Calculated properties

HfZrNb2N4 [I-4m2, #119]
functional: DFT (PBEsol)
volume: 11.0 Å^3/atom

antiperovskite Ca3NSb, ε_[001] = +0.8%, uniaxial
functional: RPBE
volume: 24.0 Å^3/atom
expt.: unstrained Ca3NSb (Pm-3m): volume = 22.87 Å³/atom (diffraction)

NbMo3 [P4/mmm, #123]
functional: vdW-DF2
volume: 17.3 Å^3/atom

L11 NiCu [R-3m]
functional: PET-OMAD-S (machine-learned potential)
volume: 10.8 Å^3/atom

low quartz (silicon dioxide), -1.5% equibiaxial strain in (0001)
functional: PET-MAD-S 1.6 (machine-learned potential)
volume: 12.3 Å^3/atom
expt.: unstrained SiO2 (P3221): volume = 12.55 Å³/atom (diffraction)

CaCd2As2 [P-3m1, #164]
functional: DFT (PBEsol)
volume: 23.6 Å^3/atom
expt.: volume = 23.99 Å³/atom (diffraction)

Ti2CGe MAX phase
functional: DFT (LDA)
volume: 12.7 Å^3/atom

GaAs (gallium(III) arsenide), +1.5% equibiaxial strain in (001)
functional: LAK
volume: 24.3 Å^3/atom
expt.: unstrained GaAs (F-43m): volume = 22.59 Å³/atom (diffraction)